compound, space group, case, functional, remark, result, observed
CuAu-ordered GaAlN₂, -, (001) plane strained biaxially by -1%, PBE, -, lattice strain Δd/d_0 of the (001) planes 1.040 %, -
awaruite (FeNi₃), -, -, LDA, -, net magnetic moment μ 1.16 Bohr magnetons per atom, "saturation moment per atom = 1.2 μB (Cu3Au type, 0 K, ordered state)"
CuI₂, -, free-standing 2D crystal, PBE, -, electron work function 5.52 eV, -
TiMoN2, P4/mmm, -, PET-OMat-S (machine-learned potential), -, bulk elastic modulus 281 GPa, -
Ba₂ZrNbO₆, P4/mmm, -, LAK, -, calculated VBM–CBM gap 0.00 eV, -
MnZnSe₂, P3m1, (11-20) plane strained biaxially by -0.8%, MACE-MPA-0 (machine-learned potential), -, energy difference ΔE with respect to the unstrained lattice 0.704 meV atom⁻¹; average of the two in-plane principal stresses (tension taken as positive) -0.559 GPa, -
Co6TaGeSi, P-6, no spin, PBEsol, -, a 6.695 Å; unit cell dimension c 2.643 Å; theoretical density 10.28 g/cm3; mean nearest-neighbour (NN) spacing 2.379 Å, -
C, P4₃2₁2, -, SCC-DFTB (tight binding), -, V/N 5.6 Å³ per atom, "C (Fd-3m): volume = 5.67 Å³/atom (283 K, diffraction)"
W₂SnMoSe₄Te₄, Cm, (100) plane strained biaxially by -1%, PBE, -, calculated VBM–CBM gap 0.00 eV, -
Na₂HOI, Pnma, -, SevenNet-l3i5 (machine-learned potential), -, min. optical phonon freq. at Γ (imag. as negative) 23.50 cm^-1, -
InGaAs₂, Cm, uniaxial [010] strain of +1.6%, LDA, -, energy difference ΔE with respect to the unstrained lattice 1.688 meV atom⁻¹; tension-positive uniaxial stress 1.347 GPa, -
FeNiAgPb, P4mm, -, LDA, -, net magnetic moment μ 0.79 Bohr magnetons per atom, -
Ba₂FeMoSe₆, I4/m, at p = 6 GPa, PBEsol, doubtful, V/N 22.4 Å³ per atom, -
FeSeS, Pmn2₁, (100) plane strained biaxially by -1.2%, PBEsol, -, calculated smallest valence-to-conduction band gap at the same k-point 1.093 eV, -
La₂PbHfO₆, R-3, -, PBEsol, -, m_h* (harmonic average over directions) 0.941 m_0, -
Ta₄Al₃Ru, Im-3m, -, PBEsol, -, theoretical density 11.73 g/cm3; mean nearest-neighbour (NN) spacing 2.751 Å; a 6.353 Å; mean distance between the tantalum site and the 8 closest atoms 2.751 Å, -
MgZnSe₂, P6₃mc, at p = 2 GPa, LDA, -, V/N 22.8 Å³ per atom, -
IrNi₃Si₄, Cc, uniaxial [001] strain of -0.8%, r²SCAN, -, maximum distance from Ir to its first-shell neighbors 2.450 Å; mean transverse normal strain 0.209 %, -
Ge₆SSe₃Te₂, C2/m, at p = 1.5 GPa, r²SCAN, -, a 17.47 Å; cell parameter along the b axis 4.006 Å; unit cell dimension c 8.007 Å; theoretical density 5.854 g/cm3; mean nearest-neighbour (NN) spacing 2.767 Å; shortest bond length from Te to its first coordination sphere 2.849 Å, -
CdGePAs, R3m, uniaxial [0001] strain of -3%, PBE, -, density of states N(E) averaged over approximately E_F ± 0.2 eV 0.324 states/eV per atom, -
MnS, P63/mmc, -, PBE, -, V/N 16.1 Å³ per atom, MnS (F-43m): volume = 21.95 Å³/atom (diffraction)
Co₉S₈, Fm-3m, (110) plane strained biaxially by -1.5%, MACE-MPA-0 (machine-learned potential), -, V/N 13.6 Å³ per atom, unstrained Co9S8 (Fm-3m): volume = 14.39 Å³/atom (diffraction)
Sc₄InN₅, Immm, uniaxial [001] strain of +1.2%, PET-MAD-S 1.6 (machine-learned potential), -, V/N 11.6 Å³ per atom, -
LiBS2, P3m1, -2% uniaxial strain along [0001], LDA, -, m_h* (harmonic average over directions) 0.890 m_0; energy difference ΔE with respect to the unstrained lattice 2.555 meV atom⁻¹; tension-positive uniaxial stress -2.742 GPa, -
Hf₃ZrO₈, I-42m, uniaxial [001] strain of -2%, PET-MAD-S 1.6 (machine-learned potential), -, V/N 11.0 Å³ per atom, -
LiNO₃, R-3c, -, PBEsol, -, V/N 9.4 Å³ per atom, -
LaMn₃Si₂, P6/mmm, in the ferromagnetic phase, PBE, -, net magnetic moment μ 0.90 Bohr magnetons per atom, -
PtNiGe3, P3m1, -, SCAN, -, calculated VBM–CBM gap 0.00 eV, -
Ag₂InSn, P3m1, (0001) plane strained biaxially by +0.8%, PBEsol, -, a 3.168 Å; unit cell dimension c 19.50 Å; theoretical density 8.804 g/cm3; mean nearest-neighbour (NN) spacing 2.941 Å; shortest bond length from Sn to its first coordination sphere 2.975 Å; maximum distance from Sn to its first-shell neighbors 3.475 Å, -
wurtzite BeS, P63mc, at 5 GPa, PBEsol, -, V/N 13.5 Å³ per atom, -
Zn3InGaO6, R3m, -, PBEsol, -, formation energy -1.48 eV/atom, -
Li₈HfO₆, R-3, "biaxially strained by +2% in the (0001) plane, cell otherwise fixed", HSE06@PBE, -, calculated VBM–CBM gap 6.82 eV, -